Simulation summary

- orthorhombic chromium molybdenum oxide Cr₂MoO₉ (space group Cmmm): SevenNet-l3i5 (machine-learned potential) (remark: without LO-TO splitting) ω_max(Γ) 731 cm⁻¹
- Pd4SiGe3 (space group I4mm): r2SCAN meta-GGA electronic density of states near the Fermi level (within about 0.2 eV) 0.224 states/eV per atom
- hexagonal ruthenium boride Ru₂B₃ (space group P6₃/mmc), +0.5% biaxial strain parallel to (0001): PET-MAD-S 1.6 (machine-learned potential) V/N 9.5 Å³ per atom; vs experiment: unstrained Ru2B3 (P63/mmc): volume = 9.36 Å³/atom (diffraction)
- cubic Nb₂CN (space group Fd3̄m): LAK calculated band gap 0.00 eV
- FeSi-type ruthenium monosilicide (space group P2₁3): DFT (PBE) (remark: without LO-TO splitting) ω_max(Γ) 434 cm⁻¹
- triclinic GST-225 (space group P1̄), P1̄ configuration, 50% heteroatomic pairs: PET-MAD-S 1.6 (machine-learned potential) V/N 32.3 Å³ per atom
- KScTi2O6 (space group Fm-3m): mBJ (remark: doubtful) hole effective mass mh* harmonically averaged over directions 1.144 mₑ
- Al4SbPAs2 (space group Pm), -3% biaxial strain in the (001) plane: DFT (PBEsol) longest Sb bond length in the first coordination shell 2.603 Å, lattice strain perpendicular to the (001) planes 1.732 %
- orthorhombic silver indium gallium telluride Ag₂InGaTe₄ (space group Ama2): DFT (PBE) V/N 33.6 Å³ per atom
- rhombohedral intermetallic Mg₂Zn (space group R32): revPBE electronic density of states near the Fermi level (within about 0.2 eV) 0.315 states/eV per atom, relative energy E_rel (reference: P6̄m2 structure) -14.48 meV per atom
- SbNbC₂, nanosheet: HSEsol calculated band gap 1.19 eV
- orthorhombic lead zirconium tin oxide Pb₂ZrSnO₆ (space group Pmm2): SevenNet-l3i5 (machine-learned potential) V/N 14.7 Å³ per atom
- tetragonal hafnium vanadium oxide HfVO₄ (space group P4̄2₁m), +2% biaxial strain parallel to (001): DFT (PBE) net spin moment 0.17 μB per atom
- tetragonal AgTe₂Se (space group I4/mmm), uniaxial ε_[001] = -4.5%, ε⊥ = 0: r2SCAN meta-GGA (remark: doubtful) ΔE vs. the undeformed cell 17.62 meV per atom
- monoclinic titanium tin platinum sulfide TiSnPt₂S₈ (space group C2/m): PW91 calculated minimum vertical band gap 0.679 eV
- anatase-type stannic oxide (space group I4₁/amd): rigid-ion Morse (force field) V/N 13.2 Å³ per atom; vs experiment: SnO2 (P42/mnm): volume = 11.91 Å³/atom (diffraction)
- trigonal beryllium cadmium zinc telluride BeCdZnTe₃ (space group P3m1): DFT (PBE) E_form -0.36 eV/atom
- CaH₂O₂, nanosheet: DFT (PBEsol) lowest optical-branch frequency at the BZ center (negative for an imaginary mode) 242.8 cm⁻¹
- orthorhombic Ge₃Si₇ (space group Imm2), -1.5% biaxial strain parallel to (001): r2SCAN meta-GGA longest Ge bond length in the first coordination shell 2.391 Å, lattice strain perpendicular to the (001) planes 1.071 %
- trigonal intermetallic Ru₂Ir₅Co₅ (space group P3m1), (101̄0) plane strained biaxially by +3%, remaining dimensions unchanged: DFT (PBEsol) (remark: doubtful) net spin moment 0.70 μB per atom
- ZnTiO3 (space group Pna21), +3% biaxial strain in the (001) plane: PET-OMat-S+D3(BJ) (machine-learned potential) lowest optical-branch frequency at the BZ center (negative for an imaginary mode) 63.90 cm⁻¹
- cubic Zr₄C₃N (space group Pm3̄m): r2SCAN meta-GGA E_form -1.35 eV/atom
- trigonal Hf₃S₃Te₂Se (space group P31m), +2% uniaxial strain parallel to [112̄0]: PBE+D3(BJ) avg. transverse strain εT -0.350 %
- rhombohedral intermetallic W₃Fe (space group R3̄m): revPBE net spin moment 0.55 μB per atom